First-principles data

barium strontium iridium germanide (BaSrIr4Ge4) (Cmmm) (lattice fixed to that of SrCaIr4Ge4) was studied in r2SCAN, where its lowest Γ-point phonon frequency excluding acoustic modes (imaginary reported as negative) equals 90.20 cm⁻¹.
Within GAM, fluorite-type CrO2 (Fm-3m) is found to have a lowest Γ-point phonon frequency excluding acoustic modes (imaginary reported as negative) of 319.9 cm⁻¹.
In the lab, unstrained Y2O3 (cubic, Ia-3) shows a band gap of 5.6 eV. A-type Y2O3 (uniaxial [1-100] strain of +0.75%) was studied in BEEF-vdW, where its calculated band gap Eg equals 4.2 eV.
barium calcium beryllium antimonide (BaCaBeSb2) (Cmc2_1) (external pressure of 1 GPa) was studied in r2SCAN, where its maximum distance from Be to its first-shell neighbors equals 2.682 Å and its volume strain εV equals -2.349 %.
Within HSE06, LiZrRuP (F-43m) is found to have a calculated band gap Eg of 1.9 eV.
Within r2SCAN, Pb2Se3S (R-3m) is found to have a crystal density of 6.539 g/cm3, an average nearest-neighbor distance of 2.772 Å, a lattice parameter a of 7.818 Å, a lattice parameter c of 19.67 Å, a S–neighbour distance averaged over the 3 closest atoms of 2.705 Å and a Se–neighbour distance averaged over the 3 closest atoms of 2.822 Å.
Within PBEsol, intermetallic RuZn2Ga (P6_3/mmc) is found to have a density of electronic states g(E) within roughly 0.2 eV on either side of the Fermi level of 0.444 states/eV per atom, a G_Hill of 45.15 GPa, an E_Hill of 121.9 GPa, an elastic modulus C11 of 228.9 GPa, an elastic modulus C12 of 131.3 GPa and an elastic modulus C13 of 78.90 GPa.
intermetallic MgMnPt2 (Pmmm) (external pressure of 4.5 GPa) was studied in rSCAN, where its density of electronic states g(E) within roughly 0.4 eV on either side of the Fermi level equals 0.288 states/eV per atom and its largest atomic spin magnetic moment equals 4.071 Bohr magnetons.
tin silicide (SnSi9) (R3m) was studied in rev-vdW-DF2 (remark: doubtful: it includes the strain energy of another functional's geometry), where its formation energy equals 0.1 eV/atom.
Within r2SCAN, CaTiNi2 (P4/mmm) is found to have an ab-plane ρ × λ of 10.24 10⁻¹⁶ Ω m² and a c-axis resistivity–mean free path product of 17.12 10⁻¹⁶ Ω m².
Experimentally, CsO4Br (I41/amd) has a volume of 20.42 Å³/atom (diffraction). CsO4Br (F-43m) was studied in r2SCAN, where its average volume per atom equals 22 Å³ per atom.
Within PET-OMAD-S (machine-learned potential), Hf3C2N (I4/mmm) is found to have a G_Hill of 169.5 GPa, an E_Hill of 412.1 GPa, an elastic modulus C11 of 458.5 GPa, an elastic modulus C12 of 175.6 GPa, an elastic modulus C13 of 90.76 GPa and an elastic modulus C33 of 542.6 GPa.